r²SCAN+rVV10 run on Ta-Nb-Mn compound TaNb2Mn in Immm finished: energy of formation = 0.01 eV/atom
HSE06 run on Au-In-Sn compound AuInSn in F-43m finished: energy of formation = -0.18 eV/atom
HSE06 run on BeCd4Se2Te3 in Imm2 finished: energy of formation = -0.61 eV/atom
AM05 run on příbramite (CuSbSe2) in Pnma (remark: doubtful: it includes the strain energy of another functional's geometry) finished: energy of formation = -0.19 eV/atom; vs experiment: formation enthalpy -98.49 kJ/mol, or -0.2552 eV/atom (powder, 298 K, EMF)